{"formula": "BiSbTe3", "case": "tellurium-site chlorine (next to 2 Bi and 1 Sb) in a sheet, 1 out of 12", "xc": "GGA-PBEsol", "substitution energy [eV]": -0.39}
{"formula": "TlSe", "sg": "I4/mcm", "case": "(101) surface, 10.3 Å film", "xc": "DFT-LDA", "ionization potential [eV]": 5.16}
{"formula": "GeBi2Te4", "sg": "R-3m", "case": "sheet, 2 layers", "xc": "DFT-LDA", "electron affinity [eV]": 4.50}
{"formula": "Li5CuO2S", "sg": "P4/mmm", "case": "neutral S vacancy, 36-atom cell, from the pure elements", "xc": "PET-OMat-S+D3(BJ) (machine-learned potential)", "formation energy [eV]": 5.51}
{"formula": "Ta5NbN6", "sg": "#25", "case": "nitrogen-site carbon (site 3 of 4), 1 out of 12", "xc": "r²SCAN", "substitution energy [eV]": 1.84}
{"formula": "MgIrAl2", "sg": "#225", "xc": "RPBE", "density of states within about 0.4 eV of the Fermi level [states/eV per atom]": 0.239}
{"formula": "ordered In0.8Al0.2P0.6As0.4(11-20)", "sg": "#160", "case": "8.2 Å thick film", "xc": "GGA-PBE", "electron affinity [eV]": 3.77}
{"formula": "half-Heusler MnNiAs(110)", "case": "10.0 Å thick film", "xc": "SevenNet-0 (machine-learned potential)", "surface energy [J/m2]": 1.15}
{"formula": "LiInAsCl(11-20)", "sg": "#160", "case": "8.4 Å thick film", "xc": "SCAN", "calculated smallest direct gap [eV]": 1.891}
{"formula": "ordered Sn0.5Ge0.5Se0.5Te0.5", "sg": "#160", "xc": "MACE-MPA-0 (machine-learned potential)", "elastic constant C44 [GPa]": 15.93, "Poisson's ratio (Hill average)": 0.294, "longitudinal speed of sound in a polycrystal [km/s]": 2.838, "transverse speed of sound in a polycrystal [km/s]": 1.534, "elastic Debye temperature [K]": 166.6}
{"formula": "ZnSnN2(11-20)", "sg": "#156", "case": "5.1 Å thick film", "xc": "GGA-PBEsol", "surface energy [J/m2]": 1.38}
{"formula": "Ga2TeS", "sg": "R3m", "case": "sheet, 2 layers", "xc": "r2SCAN+D3(BJ)", "cleavage energy [J/m2]": 0.30}
{"formula": "α-cristobalite SiO2", "sg": "P41212", "case": "(001) surface, 5.3 Å film", "observed": "SiO2 (amorphous): mean surface energy = 0.27 J/m² (surface enthalpy)", "xc": "DFT-LDA", "remark": "doubtful: it includes the strain energy of another functional's geometry", "surface energy [J/m2]": 2.16}
{"formula": "ordered Mg0.25Cd0.25Zn0.5Te(010)", "sg": "#8", "case": "6.6 Å thick film", "xc": "GGA-PBEsol", "surface energy [J/m2]": 0.33}
{"formula": "B1 MgS(001)", "case": "10.4 Å thick film", "xc": "GGA-PBEsol", "ionization potential [eV]": 5.58}
{"formula": "Ge5SiN8", "sg": "R-3m", "case": "neutral Ge vacancy (4-fold site), 28-atom cell, from the pure elements", "xc": "GGA-PBEsol", "formation energy [eV]": 8.33}
{"formula": "Zn4TeSeS2", "sg": "P-42m", "xc": "MACE-MPA-0 (machine-learned potential)", "transverse speed of sound in a polycrystal [km/s]": 2.321, "elastic Debye temperature [K]": 269.9}
{"formula": "BiCuSeO(100)", "sg": "#129", "case": "7.8 Å thick film", "xc": "r²SCAN", "ionization potential [eV]": 4.33}
{"formula": "ordered AlAs0.5P0.5(11-20)", "sg": "#156", "case": "9.9 Å thick film", "xc": "GGA-PBE", "mean distance to the nearest neighbour [Å]": 2.383, "distance between the film's outermost nuclei [Å]": 8.515, "shortest distance between two atoms [Å]": 2.317}
{"formula": "B3N2P", "sg": "P3m1", "case": "(11-20) surface, 4.1 Å film", "xc": "r²SCAN", "remark": "doubtful: it includes the strain energy of another functional's geometry", "surface energy [J/m2]": 1.09}
{"formula": "natrite (Na2CO3)", "observed": "volume = 11.52 Å³/atom (diffraction)", "xc": "GGA-PBEsol", "volume [Å³/atom]": 11.4}
{"formula": "ordered Sn0.25Si0.25Ge0.5", "sg": "#6", "case": "neutral missing germanium atom (site 1 of 6), periodic cell with 24 atoms", "xc": "r²SCAN", "density of states within about 0.4 eV of the Fermi level [states/eV per atom]": 0.151}
{"formula": "NiFe", "sg": "Pmmn", "case": "(100) surface, 7.5 Å film", "xc": "GGA-PBEsol", "magnetic moment [μB/atom]": 1.67}
{"formula": "SnGe6Si3", "sg": "R3m", "case": "neutral O interstitial, 30-atom cell", "xc": "GGA-PBE", "remark": "doubtful: it relaxed to a cell whose proportions differ from the given one's by over 8%", "density of states within about 0.4 eV of the Fermi level [states/eV per atom]": 0.065}